Calculated properties

At the HSE06+D3(BJ) level, HfVSn2S8 [P3m1] (+1% biaxial strain in the (0001) plane, other dimensions held) (remark: doubtful) shows a calculated band gap of 0.46 eV.

According to PBEsol, monoclinic RhCu7 [P2/m] has a calculated band gap of 0.00 eV.

According to vdW-DF2, rhombohedral Ga5Al2P3Sb4 [R3m] (+3% (0001) biaxial strain) has a calculated band gap of 0.00 eV.

According to optPBE-vdW, La4SnSiGe4 [P4/m] has a calculated band gap of 0.00 eV.

According to HSE06+D3(BJ), C4H10N12O8 [C2/c] (at 6 GPa) has a calculated band gap of 4.07 eV.

At the HSE06+D3 level, monoclinic Hf2TiS4Se2 [Cm] (+0.5% (001) biaxial strain) shows a calculated band gap of 1.06 eV.

According to PBEsol, tetragonal K2BaPtO4 [I-4m2] (-2% (001) biaxial strain) has a calculated band gap of 0.00 eV.

At the evGW0@r²SCAN level, trigonal ordered WS0.5SeTe0.5 [P3m1] (+1.6% (0001) biaxial strain) shows a calculated band gap of 0.86 eV.

According to revTPSS, cubic CsVN2 [Fd-3m] (-0.5% axial strain in the [110] direction) has a calculated band gap of 0.65 eV.

At the WC level, hexagonal Al2CuAgO4 [P-6m2] shows a calculated band gap of 1.05 eV.

At the HSE06 level, monoclinic La2Si2O7 [C2/m] shows a calculated band gap of 6.27 eV.

At the HSE06 level, orthorhombic Zr3Ga3Al2 [Pmmm] (-0.75% (100) biaxial strain) shows a calculated band gap of 0.00 eV.

At the DD-r²SCANH level, MgHgZnSe3 [Imm2] shows a calculated band gap of 1.73 eV.

According to HSE06+D3, CF4 phase II has a calculated band gap of 11.81 eV.

At the HSE06 level, orthorhombic SrScAgSSe2 [Cmcm] shows a calculated band gap of 1.94 eV.

According to r²SCAN+D3(BJ), triclinic C7H7ClN2S [P-1] (under 2 GPa) has a calculated band gap of 3.49 eV.

According to rSCAN, InAlPSb [P-4m2] (on the lattice of GaAlPSb) has a calculated band gap of 0.57 eV.

At the HSE06 level, trigonal Ta3Cr2Mo4 [P-3m1] shows a calculated band gap of 0.00 eV.

According to r2SCAN, rhombohedral Sn2C3 [R3m] (under 2 GPa) has a calculated band gap of 0.00 eV.

According to r²SCAN0, monoclinic ordered Rb0.5K0.5Cu2Cl2I [Pm] (+3% (100) biaxial strain) has a calculated band gap of 4.38 eV.

According to HISS, rhombohedral AgNi2IO6 [R3] (-1% (0001) biaxial strain) (remark: not the ground state) has a calculated band gap of 3.30 eV.

At the LDA level, Pb2BiTaO6 [C2/m] (-3% biaxial strain in the (100) plane) shows a calculated band gap of 1.69 eV.

At the HSE06 level, rhombohedral ordered In0.2Ga0.2Al0.6Sb [R3m] (under biaxial strain of +3% in the (0001) plane, other dimensions fixed) shows a calculated band gap of 0.53 eV.

At the HSE06+D3 level, C6H4F8N2O6 [P-1] shows a calculated band gap of 6.37 eV.

According to r2SCAN, cubic Ni2AuIn [Fm-3m] has a calculated band gap of 0.00 eV.

According to r2SCAN, monoclinic BaSn2O3 [C2/c] (under 2 GPa) has a calculated band gap of 1.31 eV.

At the PBEsol level, MgHg2S3 [Cm] (remark: doubtful: it relaxed to a cell whose proportions differ from the given one's by over 8%) shows a calculated band gap of 0.41 eV.

According to MN15-L, tetragonal SnIn2Se2Te2 [I-4m2] has a calculated band gap of 0.00 eV.

According to GW (G0W0 from HSE06), tetragonal MgMnSe2 [P-4m2] (under 1.5 GPa) has a calculated band gap of 3.14 eV.

As measured, unstrained MoP (P-6m2) has a band gap of 0 eV (a metal, no gap). According to r²SCAN+D3(BJ)-ATM, hexagonal MoP (applied [11-20]–[0001] shear of +1.2%) has a calculated band gap of 0.00 eV.

At the HISS level, monoclinic ordered Mg1.5Cd0.5Hf2Pt3 [Pm] (remark: doubtful: the gap is so narrow that the bands may be crossed or inverted) shows a calculated band gap of 0.12 eV.

According to SCAN+rVV10, Sc3Ru2Fe [P4/mmm] (at 12 GPa) has a calculated band gap of 0.00 eV.